compound, space group, system, method, result, experimental value
CoPt, Pmma, -, EAM (force field), arithmetic mean of the Voigt and Reuss shear moduli 51.90 GPa; E_Hill 144.6 GPa; Poisson's ratio νH in the Hill approximation 0.393; longitudinal wave speed cL in a polycrystal 4.210 km/s; vt (polycrystal) 1.769 km/s; Debye temperature from elastic wave velocities 255.2 K, "CoPt (phase not stated): Young's modulus 196.13 GPa (tempered after quenching, partly ordered)"
wurtzite magnesium oxide, P6_3mc, cell parameters taken from ZnO, CHGNet 0.3.0 (machine-learned potential), arithmetic mean of the Voigt and Reuss shear moduli 32.55 GPa; E_Hill 87.00 GPa; elastic modulus C11 143.0 GPa; elastic modulus C12 81.52 GPa; elastic modulus C13 62.51 GPa; elastic modulus C33 111.9 GPa, "unstrained MgO (Fm-3m): Young's modulus 315 GPa (ceramic, 298 K, typical value); unstrained MgO (periclase, Fm-3m): shear modulus 130.8 GPa (single crystal, 298 K, Hill average from single-crystal moduli)"
La3ScGe3, P-6m2, -, SevenNet-l3i5 (machine-learned potential), arithmetic mean of the Voigt and Reuss shear moduli 22.30 GPa; E_Hill 58.44 GPa; elastic modulus C11 102.8 GPa; elastic modulus C12 59.37 GPa; elastic modulus C13 44.26 GPa; elastic modulus C33 42.28 GPa, -
ZrMoSi4, P2, -, SevenNet-l3i5 (machine-learned potential), arithmetic mean of the Voigt and Reuss shear moduli 61.09 GPa; E_Hill 162.1 GPa, -
2H-gallium arsenide, -, -, PBE, arithmetic mean of the Voigt and Reuss shear moduli 38.83 GPa; E_Hill 96.31 GPa; elastic modulus C11 119.5 GPa; elastic modulus C12 39.90 GPa; elastic modulus C13 25.10 GPa, "GaAs (phase not stated): shear modulus 46.6 GPa (isotropic average); GaAs (zincblende, F-43m): Young's modulus 120 GPa"
Al3P2As, I-4m2, -, GFN1-xTB (tight binding), arithmetic mean of the Voigt and Reuss shear moduli 34.80 GPa; E_Hill 89.41 GPa; elastic modulus C11 123.9 GPa; elastic modulus C12 29.93 GPa; elastic modulus C13 53.91 GPa; elastic modulus C33 98.98 GPa, -
K2ZrWO6, P4/mmm, -, PET-MAD-S 1.6 (machine-learned potential), arithmetic mean of the Voigt and Reuss shear moduli 101.7 GPa; E_Hill 251.5 GPa; elastic modulus C11 391.2 GPa; elastic modulus C12 90.83 GPa; elastic modulus C13 54.30 GPa; elastic modulus C33 279.0 GPa, -
α-quartz silica, P3_221, -, PBEsol, arithmetic mean of the Voigt and Reuss shear moduli 39.33 GPa; E_Hill 83.36 GPa; elastic modulus C11 75.33 GPa; elastic modulus C12 4.69 GPa; elastic modulus C13 8.24 GPa, "shear modulus 44.3 GPa (295 K, Voigt-Reuss-Hill average of measured elastic constants), Young's modulus 76 GPa (quartz, single crystal, whisker, along whisker axis), C11 87 GPa (quartz, single crystal, 298 K, adiabatic), C12 6.9 GPa (quartz, single crystal, 293 K), C13 11.91 GPa (alpha quartz, single crystal)"